Computed values

Q: What does DFT-LDA give for SrLaFe2O6 (Fm-3m)?
A: The density of states within about 0.4 eV of the Fermi level is 0.400 states/eV per atom, the spin polarisation near the Fermi level is -55.73 % and the largest spin moment on one atom is 2.609 μB.

Q: What does vdW-DF-cx give for CaAgF4 (I4/mcm)?
A: The density of states within about 0.4 eV of the Fermi level is 0.441 states/eV per atom.

Task: estimate the DFT (PBEsol) result for tetragonal GaRhIrSc (I4̄m2, no. 119).
Answer: density of states within about 0.4 eV of the Fermi level 0.243 states/eV per atom

Q: What does DFT-LDA give for monoclinic MgPt₂La₂ (C2/m, no. 12)?
A: The density of states within about 0.4 eV of the Fermi level is 0.767 states/eV per atom.

Task: estimate the DFT-LDA result for TaSeS (P2/m) (on the lattice of PtSeS).
Answer: density of states within about 0.4 eV of the Fermi level 0.624 states/eV per atom

Q: What does DFT (PBEsol) give for Hf2CrN (P-3m1)?
A: The density of states within about 0.4 eV of the Fermi level is 0.640 states/eV per atom and the largest spin moment on one atom is 2.117 μB.

Q: What does vdW-DF3-opt2 give for monoclinic NaKN₂Cl (C2/m, no. 12)?
A: The density of states within about 0.4 eV of the Fermi level is 0.453 states/eV per atom and the energy of mixing from K2N2Cl and Na2N2Cl in the C2/m structure is 14.30 meV/atom.

Q: What does OFR2 give for Co6Zn3Si2Ge (Cmmm)?
A: The density of states within about 0.4 eV of the Fermi level is 0.553 states/eV per atom.

Q: What does HSE06 hybrid DFT give for Zr2InAl (P4/mmm)?
A: The density of states within about 0.4 eV of the Fermi level is 0.492 states/eV per atom.

Q: What does optB88-vdW give for cubic Sn₃Rh₄Nb₄Sb (P4̄3m, no. 215) ((111) in-plane biaxial strain of +1%)?
A: The density of states within about 0.4 eV of the Fermi level is 0.918 states/eV per atom.

Task: estimate the r2SCAN meta-GGA result for triclinic Pt₅Si (P1̄, no. 2).
Answer: density of states within about 0.4 eV of the Fermi level 0.726 states/eV per atom and highest zone-centre vibration of the computed cell 396.9 cm⁻¹

Task: estimate the HISS result for trigonal ordered Ta₀.₅Nb₀.₅N (P31m, no. 157) (remark: doubtful).
Answer: density of states within about 0.4 eV of the Fermi level 0.062 states/eV per atom

Task: estimate the optB88-vdW result for Ti6MoWCo4 (I4/mmm).
Answer: density of states within about 0.4 eV of the Fermi level 0.978 states/eV per atom and energy of mixing from Ti3WCo2 and Ti3MoCo2 in the P4/mmm structure 1.486 meV/atom

Task: estimate the DFT (PBEsol) result for orthorhombic AuAgMg₄Eu₂ (Amm2, no. 38).
Answer: density of states within about 0.4 eV of the Fermi level 1.881 states/eV per atom, spin polarisation near the Fermi level 72.47 %, shear modulus (Hill average) 23.08 GPa, Young's modulus (Hill average) 58.97 GPa, highest zone-centre vibration of the computed cell 233.2 cm⁻¹ and largest spin moment on one atom 6.813 μB

Q: What does HISS give for monoclinic Au₄Cr (C2/m, no. 12)?
A: The density of states within about 0.4 eV of the Fermi level is 0.230 states/eV per atom and the largest spin moment on one atom is 4.219 μB.
Experiment gives Au4Cr (Au4X structure, I4/m) an ordered moment of 3.2 μB (for Cr, literature magnetic measurement).

Q: What does HSE12 give for monoclinic Ga₃N₂Sb (Cm, no. 8)?
A: The density of states within about 0.4 eV of the Fermi level is 0.130 states/eV per atom.